Calculated properties

Task: estimate the SG4 result for SrIr2P2 (space group I4/mmm) (+3% uniaxial strain along [110]).
Answer: V/N 18 Å³ per atom

Task: estimate the HSE06 result for intermetallic MnFe₃PtNi₃ (space group Cm) (remark: not the ground state).
Answer: computed band gap E_g 0.0 eV

Q: What does r²SCAN+D4 give for C₅H₁₀CdN₄O₄S₂ (space group P2₁2₁2₁) (at 4 GPa) (remark: doubtful)?
A: The orientationally averaged effective hole mass (harmonic average) is 3.606 mₑ.

Task: estimate the rVV10 result for C₅BCl₂MnO₅ (space group Fdd2) (at 2 GPa).
Answer: V/N 15 Å³ per atom
Experimentally, C5BCl2MnO5 (Fdd2) at ambient pressure has a volume of 17.30 Å³/atom (173 K, diffraction).